- Ta3V2S8 in C2/m: PBEsol (remark: doubtful: the cell and its end members may not have kept one structure) ΔE_mix vs. C2/m V5S8 and C2/m Ta5S8 19.37 meV atom⁻¹
- Cd4Zn3Te7 in Imm2, neutral Zn monovacancy (V_Zn) (site 3 of 3), 28-atom cell: HSE06 (remark: doubtful: the moment doesn't fit the electron count, so bands are partly filled on this k-mesh) calculated largest gap near EF 1.307 eV, calculated ε(lowest unoccupied) − ε(highest occupied) 0.000 eV, net spin magnetization integrated over the cell 1.25 μB, maximum local spin moment 0.189 μB
- Ta2NbSbO10 in Cm, N dopant on an O site (N_O) (site 2 of 8), 5% N: PBEsol calculated ε(lowest unoccupied) − ε(highest occupied) 0.624 eV
- Ti2ZnSb3 in P-4m2, Au dopant on a Zn site (Au_Zn), 1 in 4: r2SCAN substitution energy 0.07 eV
- Zn2GeO4 in R-3, Bi substituting for Ge, 1 in 6: LDA net spin magnetization integrated over the cell 0.925 μB, maximum local spin moment 0.219 μB
- W2MoCo3 in Pmm2: PBEsol (remark: without LO-TO splitting) ω_max(Γ) 251 cm⁻¹
- RhPt3Sb8 in R-3: r2SCAN formation enthalpy -0.51 eV per atom
- Cu3P2O8 in R3: PBEsol+U (remark: not the ground state) maximum local spin moment 0.758 μB [experiment: Cu3P2O8 (P-1): ordered moment 0.68 μB (for Cu)]